AgGaSTe (I2_12_12_1), on the lattice of AgInSTe; LDA (remark: doubtful: the gap is so narrow that the bands may be crossed or inverted); calculated bandgap 0.13 eV
F6FeLi (R-3), +5.4% shear strain between [0001] and [11-20]; LDA+U (remark: doubtful: it relaxed to a cell whose proportions differ from the given one's by over 8%); calculated bandgap 1.87 eV
AlPt4Ti (Cmmm), +3% biaxial strain in the (001) plane; MVS; calculated bandgap 0.00 eV
ordered Mg0.5Zn1.5Cu (P6/mmm); HISS+SOC; calculated bandgap 0.00 eV
Pb2Se2TeZn (P-3m1); HSE06; calculated bandgap 0.23 eV
Ra2TlTaO6 (Fm-3m); AM05; calculated bandgap 2.21 eV
AuPdTi (I4mm), -0.5% biaxial strain in the (110) plane; SCAN; calculated bandgap 0.00 eV
ClILi (P1); HISS; calculated bandgap 3.11 eV
AlPSZn (R3m); PBE0-1/3; calculated bandgap 4.25 eV
AsB2KO6 (R-3); r²SCAN+D3(BJ); calculated bandgap 4.42 eV
Ga3BP4 (P-4m2), +2.25% biaxial strain in the (001) plane; PBEsol; calculated bandgap 0.51 eV
LuP3YZr (Cmcm); HSE06; calculated bandgap 0.00 eV
AlZr (P-3m1); HSE06; calculated bandgap 0.00 eV; vs lab value: AlZr (Cmcm): band gap 0 eV (metallic, no gap)
Hf2VW (Fm-3m); PBEsol; calculated bandgap 0.00 eV
InN6Sc5 (P2/m); HSE06; calculated bandgap 1.57 eV
ordered Mg0.25Zn0.75O (I-42m), +0.5% uniaxial strain along [100]; r2SCAN; calculated bandgap 1.83 eV; vs lab value: Mg0.25Zn0.75O (alloy, P63mc): band gap 3.83 eV (film, optical absorption)
BiSbF6 (Amm2); PBEsol; calculated bandgap 4.23 eV
CdPb2Se2Te (P-3m1); r²SCAN-L; calculated bandgap 0.78 eV
ordered Zn0.5Hg0.5O (C2/c), -4.5% biaxial strain in the (001) plane, other dimensions held; PBEsol; calculated bandgap 1.17 eV
BeCd3STe3 (P3m1); r2SCAN; calculated bandgap 0.92 eV
ordered InAl0.5Ga0.5Se3 (P1), at 2 GPa; r²SCAN+D3(BJ)-ATM; calculated bandgap 1.50 eV
ordered Sc0.75In0.25N (I4/mmm), at 1.5 GPa; DD-RSH-CAM; calculated bandgap 1.69 eV
Hf2SSeTe4Zr (Cm); rVV10; calculated bandgap 0.00 eV
Ba3La4O9 (R3); r²SCAN+D3(BJ)-ATM; calculated bandgap 3.33 eV
ordered YAgSe1.5S0.5 (Cm), at 6 GPa; HSE06; calculated bandgap 2.30 eV
Ag4Br2ClH (P2/m); HSE06; calculated bandgap 0.97 eV
CuO (P42/mmc); HSE06; calculated bandgap 0.00 eV
rutile GeO2, +1% uniaxial strain along [001]; GW (G₀W₀@HSE06); calculated bandgap 4.62 eV; vs lab value: unstrained GeO2 (rutile, P42/mnm): band gap 4.68 eV
ordered Mg0.25Cd0.5Hg0.25Te (P-42m), at 4 GPa; LDA; calculated bandgap 0.84 eV
rock-salt GaN (Fm-3m); HSE06; calculated bandgap 1.86 eV; vs lab value: GaN (P63mc): band gap 3.39 eV (300 K)
AuBa2CuO4 (P4/mmm), -1% biaxial strain in the (100) plane; r2SCAN; calculated bandgap 0.00 eV
FeGa (Cmcm); PBEsol+DMFT (remark: not the ground state); calculated bandgap 0.00 eV